## NbTaO4 (Cmmm, no. 65)
DFT-LDA results
ΔH_f: -2.92 eV atom⁻¹

## HfSrO3 (R3m, no. 160)
PET-MAD-S 1.6+D3(BJ) (machine-learned potential) results
frequency of the lowest Γ-point optical mode (negative values denote imaginary frequencies): 25.54 cm-1

## Li3Au (Fm-3m)
DFT (PBEsol) results
average volume per atom: 15.3 Å³/atom
observed: volume = 15.64 Å³/atom (diffraction)

## Zn2SeTe (R3m, no. 160)
MACE-MPA-0 (machine-learned potential) results
second-order elastic constant C44: 19.53 GPa
polycrystalline Poisson's ratio ν (Hill average): 0.303
v_L (polycrystal): 3.858 km/s
polycrystalline transverse sound velocity: 2.051 km/s
Debye temperature derived from elastic moduli: 228.3 K